Computed values

wurtsalt ZnZrN2 (P3m1) was studied in QSGW with the vertex, where its QP energy gap at the vertex-corrected QSGW level equals 3.46 eV and its vertex-corrected QSGW direct band gap equals 4.14 eV.
Within QSGW with the vertex, GaP is found to have a QP energy gap at the vertex-corrected QSGW level of 2.46 eV and a vertex-corrected QSGW direct band gap of 2.89 eV. In experiments on it, the band gap is 2.26 eV (300 K) and the smallest direct gap is 2.9 eV (0 K).
Within QSGW with the vertex, CdTe is found to have a QP energy gap at the vertex-corrected QSGW level of 1.85 eV and a vertex-corrected QSGW direct band gap of 1.85 eV. As measured, it has a band gap of 1.5 eV (zinc blende) and a band gap of 1.56 eV (0 K).
CaAl2Si2-type BaMg2As2 was studied in QSGW with the vertex, where its QP energy gap at the vertex-corrected QSGW level equals 2.17 eV and its vertex-corrected QSGW direct band gap equals 2.65 eV.